Computed values

compound & symmetry & case & functional & theoretical E_g^dir [eV] & experiment \\
\hline
tetragonal Al3Sb2Bi & I-4m2, No. 119 & - & DFT-LDA & 0.954 & - \\
cubic HfSiO4 & F-43m, No. 216 & +2% equibiaxial strain in (001) & GW (G₀W₀@LDA) & 7.207 & - \\
tetragonal ordered Hf0.75Zr0.25O2 & I-42m, No. 121 & - & HSE06@PBE & 6.429 & - \\
CdHgSSe & R3m & - & hybrid DFT (HSE06) & 0.789 & - \\
monoclinic AlTaO4 & Pc, No. 7 & - & DFT (r2SCAN) & 3.867 & - \\
tetragonal ordered Ga0.75Al0.25As & P-4m2, No. 115 & ε_biax = +2% in the (001) plane, all other strains zero & PBE0+D4 & 1.778 & Ga0.75Al0.25As (alloy, F-43m): band gap 1.81 eV (film, 300 K, direct, reflectivity) \\
tetragonal Ba2ZrSnO6 & P4/mmm, No. 123 & external pressure of 12 GPa & HSE06@PBE & 5.820 & BaZr0.5Sn0.5O3 (alloy, Pm-3m) at ambient pressure: band gap 4.2 eV (UV-vis diffuse reflectance at room temperature) \\
monoclinic LaYSc2O6 & Pm, No. 6 & external pressure of 4.5 GPa & WC & 3.399 & - \\
AgInCl2 & R-3m & - & DFT (PBEsol) & 2.066 & - \\
monoclinic ordered MoS0.25Se0.25Te1.5 & Pm, No. 6 & -0.5% [010] uniaxial strain & HSE06@PBE & 1.165 & - \\
cubic perovskite CsSrF3 & - & in the CsHgF3 lattice & GW (G₀W₀@PBE) & 9.830 & - \\
monoclinic ordered RbGeBr1.5I1.5 & Cm, No. 8 & in the Cs2Ge2Br3I3 lattice & PBE+D3(BJ) & 0.541 & - \\
orthorhombic Y2ScTaO7 & Cmmm, No. 65 & - & DFT (PBEsol) & 3.204 & - \\
cubic BaBrI & F-43m, No. 216 & external pressure of 8 GPa & GW (G₀W₀@PBEsol) & 5.543 & BaBrI (Pnma) at ambient pressure: optical gap 5.35 eV (exciton peak in VUV luminescence excitation spectrum) \\
orthorhombic In3P2Sb & Imm2, No. 44 & - & HSE06+D3(BJ) & 0.639 & - \\
monoclinic ordered CdSe0.25Te0.75 & Cm, No. 8 & +2.4% equibiaxial strain in (100) & DFT (PBEsol) & 0.312 & - \\